First-principles data

| Formula | Symmetry | Case | Method | Remark | Result | experiment |
|---|---|---|---|---|---|---|
| LiWO3 | Pm-3m | - | GGA-PBEsol | - | heat of formation -2.1 eV atom⁻¹ | - |
| Pb4SSe3 | Pmm2 | - | PBE0@PBE | - | calculated band gap 1.8 eV | - |
| B2 PdMn | - | - | GGA-PBE | not the ground state | electronic density of states near the Fermi level (within about 0.2 eV) 0.547 states/eV per atom; mean carrier speed at the Fermi energy 6.066 10⁵ m/s; electron spin polarization in an energy window around E_F -42.74 %; maximum site-projected spin moment 3.965 μB | PdMn (CuAuI type, P4/mmm): ordered moment 4.4 μB (for Mn, 298 K, neutron diffraction) |
| LaBi2FeO6 (lanthanum bismuth iron oxide) | #146 | at a pressure of 20 GPa | SCAN | - | maximum site-projected spin moment 4.044 μB | - |
| FePdNiPt intermetallic | #123 | (001)-plane biaxial strain: +2.4%, cell clamped out of plane | GGA-PBEsol | - | net magnetic moment μ 1.1 μB/atom | - |
| α-tellurium dioxide | #92 | -3.6% strain along [110], no Poisson relaxation | GGA-PBE | - | calculated band gap 2.5 eV | unstrained TeO2 (α, P41212): optical gap 3.75 eV |
| PbAl2HfO6 | P4/mmm | - | MACE-MPA-0 (machine-learned potential) | - | bulk modulus B_0 170 GPa | - |
| Sr2Mn2ZnBi3 intermetallic | #107 | - | GGA-PBE | - | net magnetic moment μ 0.9 μB/atom | - |
| NiTeSe | P3m1 | -1% uniaxial strain along [0001] | GGA-PBEsol | - | strain averaged over the two transverse directions 0.210 % | - |
| VPtTe4 (vanadium platinum telluride) | #10 | - | r²SCAN+rVV10 | - | net magnetic moment μ 0.3 μB/atom | - |
| TaW3S7Se | #156 | +3% isotropic strain within the (0001) plane | PBE+D3(BJ) | - | a 3.302 angstrom; length of lattice vector c 24.10 angstrom; ρ 7.559 g cm⁻³; average nearest-neighbor distance 2.454 angstrom; distance from tungsten to the closest atom in its first coordination shell 2.429 angstrom; largest W–ligand distance in the first coordination shell 2.547 angstrom | - |
| KLaTi2O6 (potassium lanthanum titanium oxide) | #225 | - | LDA+U | - | volume per atom 11 A^3/atom | - |
| Zn6MnO8 | Fm-3m | - | GGA-PBE | - | harmonic average of the effective mass of holes over crystal directions 0.928 m_e; maximum site-projected spin moment 2.802 μB | - |
| B3 aluminum arsenide | - | - | GW (G₀W₀@PBE) | - | calculated band gap 2.0 eV | band gap 2.16 eV (approximate) |
| HfTi2Ta2N5 (hafnium titanium tantalum nitride) | #160 | - | MACE-MPA-0 (machine-learned potential) | without LO-TO splitting | maximum zone-center phonon frequency (no LO-TO splitting) 534 cm-1 | - |
| SnSi2O6 | #5 | - | rigid-ion Morse (force field) | - | modulus of rigidity (Hill average) 14.08 GPa; Hill-averaged Young's modulus 34.78 GPa; Poisson's ratio from the Hill-averaged bulk and shear moduli 0.235; v_L (polycrystal) 3.471 km s⁻¹; polycrystalline shear wave velocity 2.044 km s⁻¹; Debye temperature Θ_D from the average sound velocity 274.5 K | - |
| niobium disulphide | - | 2D sheet, uniaxially strained in-plane by +3%, normal to a shortest lattice vector | PET-OMAD-S (machine-learned potential) | - | E_strained − E_unstrained 6.330 meV per atom; σ_2D (uniaxial, tensile positive) 2.017 N/m | - |
| K3Br2I | P-6m2 | on the lattice of Tl3Br2I | HSE06@PBE | - | calculated direct band gap 4.492 eV | - |
| LiPbAlAs2 (lithium lead aluminum arsenide) | #47 | - | DFT-LDA | doubtful | unit cell dimension b 4.608 angstrom | - |
| rock salt tin monoselenide | - | - | GGA-PBEsol | - | bulk modulus B_0 56 GPa | SnSe (Pnma): bulk modulus 31 GPa (isothermal) |
| Cr4OS3Cl4 | #25 | - | rev-vdW-DF2 | - | maximum site-projected spin moment 2.991 μB | - |
| ZrMn6Al3As3 (zirconium manganese aluminum arsenide) | #187 | - | GGA-PBEsol | - | volume per atom 14 A^3/atom | - |
| MgCd2ZnO4 (magnesium cadmium zinc oxide) | #156 | -1.5% isotropic strain within the (11-20) plane | r²SCAN+D4 | - | CBM effective mass 0.17 m_e | - |
| NbMoB4 (niobium molybdenum boride) | #47 | - | DFT-LDA | - | heat of formation -0.5 eV atom⁻¹ | - |